First-principles data

Calculations on hexagonal SbVTe₄ [P6̄m2, #187] with r²SCAN (remark: doubtful: it includes the strain energy of another functional's geometry) yield a formation energy of -0.07 eV/atom.
In the lab, HfO2 (monoclinic, P21/c) shows a formation enthalpy of -1144.7 kJ/mol (298 K). Calculations on anatase HfO₂ [I4₁/amd, #141] with GGA-PBE yield a formation energy of -3.58 eV/atom.
With PET-OMat-S (machine-learned potential), we obtain for Ga5P4As [R3m] a volume of 21.4 Å³/atom.
In the lab, NaF (Fm-3m) shows a bulk modulus of 46.5 GPa (NaCl structure, 298 K, adiabatic). With DFT-LDA, we obtain for rock-salt NaF [Fm-3m] a bulk modulus of 62 GPa.
With GGA-PBE, we obtain for tetragonal ordered Zr₀.₅Hf₀.₅O₂ [P4/mmm, #123] (at 5 GPa) a computed band gap of 3.42 eV.
Calculations on bcc Tl with DFT-LDA (remark: doubtful) yield a density of states within about 0.2 eV of the Fermi level of 0.484 states/eV per atom.
When unstrained ZrSi (B27, Pnma) is measured, the band gap is 0 eV (metallic, no gap). Calculations on α-ZrSi (+3.38% shear strain between [010] and [100]) with DFT-LDA yield a computed band gap of 0.00 eV.
Calculations on a sheet of PbS with GGA-PBEsol (remark: doubtful) yield an ionization potential of 6.91 eV.
With SevenNet-0 (machine-learned potential), we obtain for Cd2HgZnS4 [P3m1] an elastic constant C44 of 13.77 GPa, a Poisson's ratio (Hill average) of 0.365, a longitudinal speed of sound in a polycrystal of 3.812 km/s, a transverse speed of sound in a polycrystal of 1.758 km/s and an elastic Debye temperature of 201.9 K.
Calculations on Bi2SbSe3 [P3m1] with PBE+rVV10L yield a volume of 29.4 Å³/atom.
Calculations on rhombohedral ordered Ge₀.₃Si₀.₇ [R3m, #160] (on the lattice of Sn3Si7) with HSE yield a computed smallest direct gap of 1.198 eV.
With DFT-LDA, we obtain for trigonal B₃NAs₂ [P3m1, #156] (on the lattice of B3NP2) a density of states within about 0.4 eV of the Fermi level of 0.050 states/eV per atom.
With revTPSS, we obtain for orthorhombic ZrTaTi₂Si₄ [Pmm2, #25] (at 6 GPa) a volume of 14.8 Å³/atom.
In the lab, Zr2Ag (I4/mmm) shows a volume of 21.08 Å³/atom (diffraction). With EAM (force field), we obtain for orthorhombic Zr₂Ag [Cmmm, #65] a volume of 21.4 Å³/atom.
Calculations on trigonal BAlP₂ [P3m1, #156] with GGA-PBEsol (remark: doubtful: the gap is so narrow that the bands may be inverted) yield a hole mass (harmonic mean over directions) of 0.410 m_e.
In experiments on unstrained PbTiO3 (tetragonal perovskite, P4mm), the highest zone-centre phonon is 626.8 cm⁻¹ (ceramic, 300 K, unpolarised Raman). With GGA-PBEsol, we obtain for tetragonal PbTiO₃ [P4mm, #99] (+0.75% biaxial strain in the (100) plane) (remark: without LO-TO splitting) a highest zone-center phonon of 669 cm-1.